Computed values

[AM05] D023 ZrAl₃: cell volume per atom = 17.0 Å³ per atom; vs experiment: volume 17.26 Å³/atom (diffraction)
[vdW-DF-cx] HfTaSe4 in P2/m: cell volume per atom = 23.2 Å³ per atom
[r2SCAN meta-GGA] CsRbAl₂As₂O₇ in Imm2: cell volume per atom = 18.3 Å³ per atom
[GGA-PBEsol] Ga2Al2As3P in Pm: cell volume per atom = 22.1 Å³ per atom
[GGA-PBEsol] B33 ZrNi in Cmcm: cell volume per atom = 16.2 Å³ per atom; vs experiment: volume 16.65 Å³/atom (diffraction)
[GGA-PBEsol] Li₃Mg in Fm-3m: cell volume per atom = 20.1 Å³ per atom
[EAM (force field)] AgCu₄Al₅ in Cm (remark: doubtful: it relaxed to a cell whose proportions differ from the given one's by over 8%): cell volume per atom = 15.8 Å³ per atom
[DFT-LDA] Cs₂PtCl₃F₃ in Fmm2: cell volume per atom = 22.8 Å³ per atom
[SevenNet-0 (machine-learned potential)] TiGe₂O₆ in C2: cell volume per atom = 16.4 Å³ per atom
[SevenNet-0 (machine-learned potential)] Cs₂Ni₂PdSe₄ in C2/m: cell volume per atom = 28.5 Å³ per atom
[GGA-PBE] MnSi₂ in I4/mcm: cell volume per atom = 12.5 Å³ per atom
[GGA-PBEsol] Hf₂ZrC₃ in P-3m1: cell volume per atom = 12.4 Å³ per atom
[rVV10] AlBN₂ in P-6m2: cell volume per atom = 11.8 Å³ per atom
[MACE-MPA-0 (machine-learned potential)] CsCl-type CsI in Pm-3m: cell volume per atom = 51.2 Å³ per atom; vs experiment: volume 47.62 Å³/atom (diffraction)
[GGA-PBEsol] Tc₃Ni in Pm-3m: cell volume per atom = 13.0 Å³ per atom
[SevenNet-0 (machine-learned potential)] chalcopyrite CdGeP₂: cell volume per atom = 23.2 Å³ per atom; vs experiment: volume 22.15 Å³/atom (diffraction)
[GGA-PBEsol] Rb2CdCl4 in I4/mmm: cell volume per atom = 30.7 Å³ per atom
[GGA-PBE] Ge3As4 in P-43m: cell volume per atom = 24.0 Å³ per atom
[PET-OMAD-S (machine-learned potential)] InSc₂N₃ in P-3m1: cell volume per atom = 11.6 Å³ per atom
[DFT-LDA] delta-AuSn: cell volume per atom = 22.0 Å³ per atom; vs experiment: volume 22.35 Å³/atom (diffraction)
[PET-OMat-S (machine-learned potential)] L10 CoPt: cell volume per atom = 13.4 Å³ per atom; vs experiment: volume 13.34 Å³/atom (diffraction)
[PET-OMAD-S (machine-learned potential)] ZrNb₃ in Cmmm: cell volume per atom = 18.5 Å³ per atom
[r2SCAN meta-GGA] La₄Si₃O₁₂ in R-3m: cell volume per atom = 10.9 Å³ per atom
[MACE-MPA-0 (machine-learned potential)] Li₂TaNbO₆ in C2: cell volume per atom = 12.6 Å³ per atom
[GGA-PBE] Ba2SeS in P4/mmm: cell volume per atom = 35.1 Å³ per atom
[MACE-MPA-0 (machine-learned potential)] Y2Fe3CoB4 in C222: cell volume per atom = 12.3 Å³ per atom
[MACE-MPA-0 (machine-learned potential)] CdZnAlGa₃O₈ in Cm: cell volume per atom = 11.1 Å³ per atom
[PW91] ferroelectric LiNbO₃ in R3c: cell volume per atom = 10.9 Å³ per atom; vs experiment: volume 10.62 Å³/atom (diffraction)
[MACE-MPA-0 (machine-learned potential)] LaFeSi in P4/nmm: cell volume per atom = 19.5 Å³ per atom
[vdW-DF-cx] rhombohedral InSe: cell volume per atom = 29.8 Å³ per atom
[GGA-PBEsol] ordered Sn₀.₅Si₀.₅O₂ in Cmmm: cell volume per atom = 9.9 Å³ per atom
[r2SCAN meta-GGA] ordered Cs₀.₇₅Rb₀.₂₅F in Pm-3m: cell volume per atom = 26.1 Å³ per atom